Calculated properties

LDA gives tetragonal strontium molybdenum tungsten oxide (Sr2MoWO8) (space group #82) a theoretical band gap of 3.83 eV.

HSE06 predicts that trigonal Lu-Zr-In compound LuZr3In2 (space group #164) (lattice fixed to that of HfZr3In2) has a theoretical band gap of 0.00 eV.

RS-DDH gives rhombohedral cadmium(II) telluride (space group #160) a theoretical band gap of 1.54 eV. Experimentally, CdTe (phase not stated) has a band gap of 1.5 eV (unstressed).

PBEsol+DMFT gives tetragonal V-Ir-Al compound VIrAl2 (space group #123) a theoretical band gap of 0.00 eV.

BEEF-vdW gives tetragonal Nb-Ag compound Nb2Ag (space group #139) a theoretical band gap of 0.00 eV.

r2SCAN gives trigonal lithium ruthenium fluoride (LiRuF6) (space group #149) (under biaxial strain of +2.4% in the (0001) plane) a theoretical band gap of 1.87 eV.

r²SCAN+D3(BJ) predicts that triclinic Ga1 H1 Te1 (space group #1) has a theoretical band gap of 1.58 eV.

HSE06 gives monoclinic Ag2 Ge1 S3 (space group #9) (under biaxial strain of -1% in the (010) plane) a theoretical band gap of 1.63 eV. When unstrained Ag2 Ge1 S3 (Cmc21) is measured, the band gap is 2.04 eV (powder, UV-vis diffuse reflectance).

HSE12 predicts that hexagonal Cd-Ti compound CdTi (space group #187) (lattice fixed to that of MgTi) has a theoretical band gap of 0.00 eV.

DD-RSH-CAM predicts that monoclinic Ga1 In1 S2 Se1 (space group #8) (under biaxial strain of +1.5% in the (001) plane) has a theoretical band gap of 1.82 eV.

PBEsol gives tetragonal strontium manganese tin oxide (Sr2MnSnO6) (space group #87) (lattice fixed to that of Sr2TiSnO6) a theoretical band gap of 0.63 eV.

HSE06 gives hexagonal Ba1 Cl1 H1 O1 (space group #186) a theoretical band gap of 6.23 eV.